Calculated properties

| compound | symmetry | case | functional | result | experiment |
|---|---|---|---|---|---|
| NbTaS4 | - | two-dimensional crystal | DFT (PBEsol) | work function 6.05 eV | - |
| InSe | No. 160 | two-dimensional crystal, 2L | r2SCAN meta-GGA | electron affinity 4.43 eV | InSe (layered, R3m): electron affinity = 4.45 eV (few layers) |
| (11-20) Mg2AsI surface | No. 160 | t_film = 4.5 Å | HSE06@PBE | theoretical smallest direct gap 2.860 eV | - |
| AlScYN3 | No. 10 | - | DFT (PBEsol) | hole mass (harmonic mean over directions) 0.423 m_e; shear modulus (Hill average) 123.7 GPa; Young's modulus (Hill average) 308.2 GPa; highest zone-centre vibration of the computed cell 680.1 cm⁻¹; Poisson's ratio (Hill average) 0.246; longitudinal speed of sound in a polycrystal 8.602 km/s | - |